First-principles data

EAM (force field) run on CuAu2Pd2 [C2/m] finished: volume = 15.1 Å³/atom
DFT-PBEsol run on FeRbS2 (001) [C2/c], 7.2 Å thick finished: net moment = 0.58 μB/atom
r2SCAN+SOC run on In3Ni [P42/mnm], lead at the indium position (6-fold site), sublattice concentration 1/24 (remark: doubtful: it includes the strain energy of another functional's geometry) finished: substitution energy = 0.68 eV
DFT (r2SCAN) run on GaIr2YCa [C2], neutral iridium vacancy, supercell size: 35 atoms finished: largest shift of a host atom = 0.138 Å
LAK run on titanium monosilicide (TiSi) [C2/c] finished: density of states within about 0.4 eV of the Fermi level = 0.421 states/eV per atom
hybrid DFT (HSE06) run on ZrTiMoPd [F-43m], (110) surface, 4.5 Å film finished: density of states within about 0.2 eV of the Fermi level = 0.588 states/eV per atom
r2SCAN+rVV10 run on cobalt(II) telluride (CoTe) [P4/nmm], bromine at the tellurium position, sublattice concentration 1/16 finished: lattice constant a = 3.704 Å, lattice constant c = 6.035 Å, mean distance from the doped site to its 4 nearest neighbours = 2.388 Å, change in volume per atom = -0.510 %
DFT (r2SCAN) run on ZrSc2N3 (10-10) [P-3m1], 5.5 Å thick finished: mean distance to the nearest neighbour = 2.045 Å, distance between the film's outermost nuclei = 4.157 Å, shortest distance between two atoms = 2.009 Å
r2SCAN+D3(BJ) run on HgSnSe2 [R3m], 2D slab, 2-layer stack (remark: doubtful: the gap is so narrow that the bands may be crossed or inverted) finished: calculated smallest direct gap = 0.222 eV
PET-OMat-S (machine-learned potential) run on Al2Sr3As4 [C2/m] finished: bulk modulus = 36 GPa
DFT-PBEsol run on NbTa2SbO10 [Cm] finished: lattice constant a = 7.721 Å, lattice constant b = 7.682 Å, lattice constant c = 6.827 Å
AM05 run on ordered Cu2Al0.5In0.5S3 [Cm] finished: density of states within about 0.4 eV of the Fermi level = 0.525 states/eV per atom
WC run on BiFeO3 [R-3c] finished: density of states within about 0.4 eV of the Fermi level = 0.560 states/eV per atom, spin polarisation near the Fermi level = -52.31 %, largest spin moment on one atom = 3.363 μB; vs observed: BiFeO3 (R3c): ordered moment = 3.9 μB (for Fe, give or take 0.2, including the spin that spreads onto neighbouring oxygen, at 5 K, by inelastic neutron scattering, on a single crystal)
DD-r2SCANH run on barium gallate (BaGa2O4) [Ama2], neutral barium vacancy, supercell size: 42 atoms finished: calculated gap between filled and empty levels = 4.128 eV, net spin moment of the cell = 2 μB, largest spin moment on one atom = 0.758 μB
DFT (r2SCAN) run on Na5GaGe2 [P21/m], neutral Ge vacancy (7-fold site), 32-atom cell (remark: doubtful: a label or description may not fit the structure that was computed) finished: calculated widest gap near the Fermi level = 0.370 eV, calculated gap between filled and empty levels = 0.000 eV
optB88-vdW run on Zn4Pt2Sr (001) [P42/mnm], 10.3 Å thick (remark: doubtful) finished: work function = 3.43 eV